{"compound": "Cu2Ni2O5", "space_group": "Pna21", "method": "r2SCAN+U", "density [g/cm³]": 6.04, "energy above competing phases [meV/atom]": -3}
{"compound": "NaMn4N4", "space_group": "I4/m", "method": "r²SCAN", "bulk modulus [GPa]": 107}
{"compound": "KSr2RuNb2O9", "space_group": "P2/m", "method": "GGA-PBEsol", "density [g/cm³]": 5.71, "energy above competing phases [meV/atom]": 21, "states at Fermi level [per eV per atom]": 0.28}
{"compound": "Mn3Ir5", "space_group": "Cmmm", "method": "r²SCAN", "volume [Å³/atom]": 13.8}
{"compound": "Mn5Ga2", "space_group": "I4/mmm", "method": "GGA-PBEsol", "volume [Å³/atom]": 11.5}
{"compound": "(110)-oriented Tl2BaGeTe4 surface", "space_group": "I-42m", "method": "r²SCAN", "ionization energy [eV]": 4.61}
{"compound": "Ta2Co3Si", "space_group": "P63/mmc", "method": "r²SCAN", "remark": "the magnetic order is undecided", "net moment [μB/atom]": 0.07}
{"compound": "BaTi4Cu2", "space_group": "Cmmm", "method": "r²SCAN", "theoretical band gap [eV]": 0.00}
{"compound": "AgBI4", "space_group": "Cmcm", "method": "r²SCAN", "density [g/cm³]": 5.05, "cohesive energy [eV/atom]": 2.44}
{"compound": "W3SiN5", "space_group": "P-3", "method": "r2SCAN+rVV10", "density [g/cm³]": 11.58, "energy above competing phases [meV/atom]": 3, "cohesive energy [eV/atom]": 6.80, "states at Fermi level [per eV per atom]": 0.03}
{"compound": "mackinawite (iron monosulfide)", "system": "pH: 0", "method": "a Pourbaix diagram", "largest driving force to decompose in water at pH 0 from −0.2 to 0.2 V [eV per atom]": 0.38, "largest share of its atoms other than O and H that dissolve or leave as gas at pH 0 from −0.2 to 0.2 V [%]": 100, "volume of the solids with oxygen that it turns into where it is least stable at pH 0 from −0.2 to 0.2 V, over its own": 0.00, "largest driving force per Fe atom to decompose in water at pH 0 from −0.2 to 0.2 V [eV]": 0.76}
{"compound": "BaSr3Pt5", "space_group": "Pmc21", "method": "r²SCAN", "net moment [μB/atom]": 0.00}
{"compound": "aluminium orthophosphate", "space_group": "P42/m", "method": "r2SCAN+rVV10", "energy of formation [eV/atom]": -2.80, "measured": "AlPO4 (berlinite, P3121): formation enthalpy = -1692 kJ/mol, or -2.9227 eV/atom (298 K)"}
{"compound": "Li5Fe3O8", "space_group": "C2/m", "method": "r2SCAN+U", "largest atomic moment [μB]": 3.94, "magnetisation [T]": 0.00, "lead of parallel spins over the best other order [meV per magnetic atom]": -15}
{"compound": "HoMnFeGeC", "space_group": "C2/m", "method": "r²SCAN", "density [g/cm³]": 8.35, "energy above competing phases [meV/atom]": 54, "states at Fermi level [per eV per atom]": 0.40}
{"compound": "(311)-oriented half-Heusler VNiSb surface", "method": "r2SCAN+rVV10", "surface energy [J/m2]": 1.50}
{"compound": "AuO", "space_group": "C2/m", "system": "no spin", "method": "r2SCAN+rVV10", "density [g/cm³]": 11.86, "cohesive energy [eV/atom]": 3.41}
{"compound": "Sc3Ge2", "space_group": "P21/c", "method": "PET-MAD, harmonic, on a structure that the potential relaxed and DFT didn't", "lowest optical phonon at Γ (negative if imaginary) by a learned potential [cm⁻¹]": 27, "highest phonon at Γ without the LO shift by a learned potential [cm⁻¹]": 320, "lowest phonon among the waves that double the cell (negative if imaginary) by a learned potential [cm⁻¹]": -47, "most imaginary phonon (negative, or 0 if there is none) by a learned potential [cm⁻¹]": -47, "top of the phonon spectrum by a learned potential [cm⁻¹]": 320}
{"compound": "KTiF4", "space_group": "Pnma", "method": "r2SCAN+U", "shear modulus [GPa]": 21, "Young's modulus [GPa]": 52}
{"compound": "BaMoS3", "space_group": "Pnma", "method": "r²SCAN", "density [g/cm³]": 4.67, "energy above competing phases [meV/atom]": 130, "cohesive energy [eV/atom]": 4.73, "states at Fermi level [per eV per atom]": 0.45}
{"compound": "Ir2Si3", "space_group": "P21/c", "method": "r²SCAN", "volume [Å³/atom]": 16.0}
{"compound": "NbFe2AlC2", "space_group": "P63/mmc", "method": "GGA-PBEsol", "energy of formation [eV/atom]": -0.29}
{"compound": "CoAl2S4", "space_group": "I-42m", "method": "r2SCAN+rVV10", "energy of formation [eV/atom]": -1.03}
{"compound": "NaLiC2O4·8H2O", "space_group": "P-1", "method": "r2SCAN+rVV10", "shear modulus [GPa]": 11, "Young's modulus [GPa]": 27}
{"compound": "BiCu(CO3)2", "space_group": "P3121", "method": "r2SCAN+rVV10", "energy of formation [eV/atom]": -1.29}
{"compound": "Nb16Ni8C3", "space_group": "R-3m", "method": "r²SCAN", "volume [Å³/atom]": 14.5}
{"compound": "AuInMoS4", "space_group": "Pca21", "method": "r2SCAN+rVV10", "net moment [μB/atom]": 0.00}
{"compound": "TiWO5", "space_group": "P-1", "method": "r2SCAN+rVV10", "energy of formation [eV/atom]": -2.76}
{"compound": "Bi2Pa2NpHfO12", "space_group": "Cm", "method": "HSE", "remark": "the magnetic order is undecided", "largest atomic moment [μB]": 2.62, "magnetisation [T]": 0.15, "lead of parallel spins over the best other order [meV per magnetic atom]": 0.0}
{"compound": "digallium tetrabromide", "space_group": "C2/m", "method": "r2SCAN+rVV10", "density [g/cm³]": 4.07, "cohesive energy [eV/atom]": 2.82, "measured": "GaBr2 (phase not stated): density = 3.46 g/cm³"}
{"compound": "AgCd2AlS4", "space_group": "Cmmm", "method": "r2SCAN+rVV10", "shear modulus [GPa]": 31, "Young's modulus [GPa]": 83}
{"compound": "CaSnO3", "space_group": "Pnma", "method": "r²SCAN", "shear modulus [GPa]": 89, "Young's modulus [GPa]": 227, "measured": "shear modulus = 88 GPa (powder, ultrasonic interferometry)"}